Compound & Symmetry & System & Method & Remark & Result & lab value \\
\hline
hexagonal IrCsSe2 & P63/mmc, #194 & - & HSE06 & - & wavenumber of the lowest-lying optical phonon at the Brillouin zone centre (negative if imaginary) 31.19 cm⁻¹ & - \\
tetragonal SnZnCs2Te4 & I-42m, #121 & - & r2SCAN & - & harmonic average of the effective mass of holes over crystal directions 0.569 mₑ & - \\
trigonal Al2MoTi3 & P-3m1, #164 & - & EAM (force field) & - & wavenumber of the lowest-lying optical phonon at the Brillouin zone centre (negative if imaginary) 100.9 cm⁻¹ & - \\
Sc2HfTe4 & Cmmm & - & r2SCAN & - & density of states within about 0.2 eV of the Fermi energy 0.595 states/eV per atom & - \\
Ti6O & P-31m & +3.6% uniaxial strain along [0001], other dimensions held & PBEsol+DMFT & - & largest long-lived d-shell local moment in the paramagnetic state 0.136 Bohr magnetons; maximum equal-time d-shell moment 1.655 Bohr magnetons; quasi-particle mass in units of the bare band mass 1.269 & - \\
Ca2PF & Pmmn & +1% biaxial strain in the (001) plane & r2SCAN & - & strain energy 1.460 meV/atom; average in-plane stress (tensile positive) 1.087 GPa & - \\
tetragonal GdSeF & P4/nmm, #129 & - & HSE06 & - & conduction-band effective mass 0.36 mₑ & - \\
tetragonal Au2Nb3 & I4/mmm, #139 & - & r2SCAN & - & density of states within about 0.2 eV of the Fermi energy 0.652 states/eV per atom; orientationally averaged unscreened plasma frequency 4.256 eV; unscreened plasma energy in the basal plane 4.593 eV; Drude plasma energy ħω_p along the c axis 3.486 eV; ρ_0λ averaged over transport directions 12.29 10⁻¹⁶ Ω m²; in-plane ρλ product 10.71 10⁻¹⁶ Ω m² & - \\
rhombohedral HfGa2MgO6 & R3, #146 & under uniaxial strain of +2.4% in the [11-20] direction & r2SCAN & - & c-axis length 13.71 Å; volumetric mass density 6.878 g/cc; average nearest-neighbor distance ⟨d_NN⟩ 1.950 Å; minimum first-shell coordination distance d_min of Hf 2.027 Å; distance from hafnium to the furthest atom in its first coordination sphere 2.165 Å; strain averaged over the two transverse directions -0.727 % & - \\
monoclinic Mg2NaKSi4O10F2 & C2/m, #12 & under uniaxial strain of -4.5% in the [100] direction & r2SCAN & - & mean atomic volume 11.8 Å³ per atom & unstrained Mg2NaKSi4O10F2 (C2/m): volume = 12.02 Å³/atom (diffraction) \\
C15 Laves phase V2Ta & - & - & HSE06 & - & wavenumber of the lowest-lying optical phonon at the Brillouin zone centre (negative if imaginary) 18.72 cm⁻¹ & - \\
CuTa2Sb3 & P-4m2 & on the lattice of CuZr2Sb3 & r2SCAN & - & density of states within about 0.2 eV of the Fermi energy 0.585 states/eV per atom & - \\
rhombohedral Al4P3As & R3m, #160 & pressurized to 2 GPa & r2SCAN & - & relative change in volume ΔV/V_0 -2.168 % & - \\
monoclinic Zn2Cd4SeS3Te2 & C2, #5 & - & HSE06 & - & mean atomic volume 27.0 Å³ per atom & - \\
orthorhombic CuFr4Br3 & Cmmm, #65 & - & r2SCAN & - & unit-cell edge length a 10.59 Å; unit cell dimension b 14.94 Å; c-axis length 5.274 Å; volumetric mass density 4.756 g/cc; average nearest-neighbor distance ⟨d_NN⟩ 3.731 Å; mean nearest-neighbour (NN) distance of francium for a coordination number of 6 3.737 Å & - \\
rhombohedral Mo3Ta2 & R-3m, #166 & - & HSE06 & without LO-TO splitting & maximum zone-center phonon frequency (no LO-TO splitting) 256 cm⁻¹ & - \\